Formula	Symmetry	Case	Theory	Remark	Result	observed
K2AuYCl6	Fm-3m	-	LAK	-	directionally averaged hole effective mass (harmonic mean) 0.942 m_e	-
LiBiTi2O6	R3	+3% biaxial strain in the (0001) plane, other dimensions held	GGA-PBEsol	doubtful	directionally averaged hole effective mass (harmonic mean) 2.520 m_e	-
ZnTeMoO6	-	sheet	GGA-PBEsol	doubtful	directionally averaged hole effective mass (harmonic mean) 3.917 m_e	-
marcasite-type osmium diantimonide	-	under uniaxial strain of -2% in the [100] direction	GLLB-SC	-	directionally averaged hole effective mass (harmonic mean) 0.369 m_e	-
tetragonal PTO	#99	(110) plane strained biaxially by -1.2%	vdW-DF-cx	-	directionally averaged hole effective mass (harmonic mean) 0.558 m_e	-
GeSi2N4	Pm	+1% biaxial strain in the (100) plane	GFN1-xTB (tight binding)	-	directionally averaged hole effective mass (harmonic mean) 1.912 m_e; ΔE vs. the undeformed cell 2.119 meV/atom; ⟨σ∥⟩ (tension positive) 2.903 GPa	-
CdHg2Mg2Te5	#119	+3% biaxial strain in (110), no Poisson relaxation	GGA-PBE	-	directionally averaged hole effective mass (harmonic mean) 0.142 m_e	-
Al4GaP5	#44	under uniaxial strain of +1% in the [010] direction	GGA-PBE	-	directionally averaged hole effective mass (harmonic mean) 0.319 m_e; ΔE vs. the undeformed cell 0.803 meV/atom; uniaxial stress σ (positive in tension) 1.227 GPa	-
2H-tungsten diselenide	-	-	rev-vdW-DF2	-	directionally averaged hole effective mass (harmonic mean) 0.894 m_e	WSe2 (monolayer, P63/mmc): hole mass = 0.45 m_e (monolayer, temperature dependence of Shubnikov-de Haas oscillation amplitude)
Pb2ZrTiO6	P4/mmm	-	GGA-PBE	-	directionally averaged hole effective mass (harmonic mean) 0.458 m_e	-
Al3As5Ga2	#119	-	GGA-PBE	-	directionally averaged hole effective mass (harmonic mean) 0.157 m_e	-
Mo3Te8W	#44	under uniaxial strain of -2.4% in the [010] direction	rev-vdW-DF2	-	directionally averaged hole effective mass (harmonic mean) 1.322 m_e; ΔE vs. the undeformed cell 2.547 meV/atom; uniaxial stress σ (positive in tension) -1.340 GPa	-
CdZnTe2	R3m	-1% uniaxial strain along [11-20]	GGA-PBE	-	directionally averaged hole effective mass (harmonic mean) 0.154 m_e; ΔE vs. the undeformed cell 0.539 meV/atom; uniaxial stress σ (positive in tension) -0.462 GPa	-
CaO6PbZr2	#38	pressurized to 16 GPa	GGA-PBEsol	-	directionally averaged hole effective mass (harmonic mean) 0.500 m_e	-
Li8GeO6	P63cm	-0.5% uniaxial strain along [1-100]	GGA-PBEsol	-	directionally averaged hole effective mass (harmonic mean) 2.206 m_e; ΔE vs. the undeformed cell 0.093 meV/atom; uniaxial stress σ (positive in tension) -0.619 GPa	-
Mo4Se5Te3	Pm	-	rev-vdW-DF2	-	directionally averaged hole effective mass (harmonic mean) 1.403 m_e	-
quartz (silica)	#154	under uniaxial strain of -1% in the [11-20] direction	GGA-PBE	doubtful	directionally averaged hole effective mass (harmonic mean) 3.422 m_e	-
InGaAl2S5O	P1	-3% biaxial strain in the (001) plane	r²SCAN	-	directionally averaged hole effective mass (harmonic mean) 1.029 m_e	-
NaBiO2	C2/m	-	GGA-PBEsol	-	directionally averaged hole effective mass (harmonic mean) 4.787 m_e	-
chalcopyrite ZnGeP2	I-42d	+1.5% uniaxial strain along [001]	optB88-vdW	-	directionally averaged hole effective mass (harmonic mean) 0.160 m_e	unstrained ZnGeP2 (I-42d): hole mass = 0.5 m_e (260 to 430 K, transport)
HfZr3O8	P-4m2	-2.4% biaxial strain in the (001) plane, other dimensions held	GGA-PBEsol	-	directionally averaged hole effective mass (harmonic mean) 1.074 m_e; ΔE vs. the undeformed cell 26.02 meV/atom; ⟨σ∥⟩ (tension positive) -16.23 GPa	-
InGaS2	P-6m2	-	PBE+D3(BJ)	-	directionally averaged hole effective mass (harmonic mean) 0.350 m_e; GH 18.07 GPa; VRH-averaged elastic modulus E 45.49 GPa; C11 87.87 GPa; C12 26.13 GPa	-
W3MoS8	Imm2	-1% uniaxial strain along [100]	optB88-vdW	-	directionally averaged hole effective mass (harmonic mean) 0.729 m_e; ΔE vs. the undeformed cell 1.308 meV/atom; uniaxial stress σ (positive in tension) -2.320 GPa	-
AcI3 (actinium iodide)	#176	-	r²SCAN+D4	doubtful	directionally averaged hole effective mass (harmonic mean) 0.756 m_e	-
Ga3InSe4	#156	-	LDA	-	directionally averaged hole effective mass (harmonic mean) 0.133 m_e	-
Li2NbO6Sb	#123	-	GGA-PBE	doubtful	directionally averaged hole effective mass (harmonic mean) 1.701 m_e	-
Sc2In2AlN5	R3m	+1.6% biaxial strain in the (0001) plane	GGA-PBEsol	-	directionally averaged hole effective mass (harmonic mean) 0.608 m_e; ΔE vs. the undeformed cell 7.786 meV/atom; ⟨σ∥⟩ (tension positive) 7.029 GPa	-
AsIn6P5	#25	-	LDA	-	directionally averaged hole effective mass (harmonic mean) 0.071 m_e	-
Ba2H3NO6	P-62m	-	r²SCAN	-	directionally averaged hole effective mass (harmonic mean) 1.393 m_e	-
Cd4HgS5	#44	(001) plane strained biaxially by +2%	GGA-PBEsol	-	directionally averaged hole effective mass (harmonic mean) 0.195 m_e; ΔE vs. the undeformed cell 2.803 meV/atom; ⟨σ∥⟩ (tension positive) 0.896 GPa	-
Al3N4Sc	#8	(100) plane strained biaxially by +2%	vdW-DF2	-	directionally averaged hole effective mass (harmonic mean) 2.362 m_e	-
Ba2BiSbO6	Fm-3m	-	GGA-PBE	-	directionally averaged hole effective mass (harmonic mean) 0.697 m_e	-